{"compound": "BiAg2AsO6", "space_group": "C2", "method": "hybrid DFT (HSE06)", "remark": "doubtful: it includes the strain energy of another functional's geometry", "energy of mixing from AgAsO3 and AgBiO3 in the C2/m structure [meV/atom]": 17.46}
{"compound": "SrNbO3", "space_group": "I4/mcm", "method": "DFT (PBEsol)", "volume [Å³ per atom]": 12.9, "expt.": "SrNbO3 (Pnma): volume = 13.07 Å³/atom (diffraction)"}
{"compound": "ordered AlAs0.25Sb0.75", "space_group": "Pmm2", "method": "DFT (r2SCAN)", "remark": "without LO-TO splitting", "top optical phonon [cm⁻¹]": 354}
{"compound": "ordered Ga0.8Al0.2P0.8As0.2", "space_group": "I-4m2", "method": "DFT-LDA", "volume [Å³ per atom]": 20.2}
{"compound": "SnCGeSi5", "space_group": "Pmm2", "system": "[001], [010] shear strain component = +2.25%", "method": "r2SCAN+D3(BJ)", "density of states within about 0.2 eV of the Fermi level [states/eV per atom]": 0.060}
{"compound": "magnesium vanadium oxide Mg2V2O7", "space_group": "P-1", "system": "biaxial ε_∥ = -3%, (010) plane", "method": "DFT (r2SCAN)", "static permittivity": 11.3, "expt.": "unstrained Mg2V2O7 (P-1): static permittivity = 10.5 (polycrystal, microwave dielectric measurement)"}
{"compound": "lanthanum silver telluride LaAgTe2", "space_group": "P2_12_12_1", "method": "hybrid DFT (HSE06)", "highest zone-centre vibration of the computed cell [cm⁻¹]": 167.2}
{"compound": "indium aluminum nitride InAl2N3", "space_group": "I-4m2", "method": "DFT-LDA", "calculated smallest direct gap [eV]": 1.720}
{"compound": "Sc2YLi3S3Te3", "space_group": "P31m", "method": "HISS", "volume [Å³ per atom]": 24.6}
{"compound": "magnesium lead selenide MgPbSe2", "space_group": "P-3m1", "method": "DFT (r2SCAN)", "volume [Å³ per atom]": 25.1}
{"compound": "defect zinc blende Si3P4", "method": "DFT (PBEsol)", "Poisson's ratio (Hill average)": 0.198, "longitudinal speed of sound in a polycrystal [km/s]": 7.409, "transverse speed of sound in a polycrystal [km/s]": 4.545, "elastic Debye temperature [K]": 567.8}
{"compound": "ZrTe2", "space_group": "R-3m", "method": "rVV10", "volume [Å³ per atom]": 32.4}
{"compound": "ordered Ba0.5Ca0.5IrN", "space_group": "P-4m2", "method": "r2SCAN+SOC", "volume [Å³ per atom]": 18.6}
{"compound": "BaSrSn2Se4", "space_group": "P2/m", "method": "OFR2", "mean electron mass [electron masses]": 0.24}
{"compound": "TiSb2O6F2", "space_group": "P-3", "method": "DFT-LDA", "lowest optical phonon at the zone centre (negative if imaginary) [cm⁻¹]": 75.97}
{"compound": "B2AlP2As", "space_group": "I-4m2", "method": "PET-OMat-S (machine-learned potential)", "volume [Å³ per atom]": 15.3}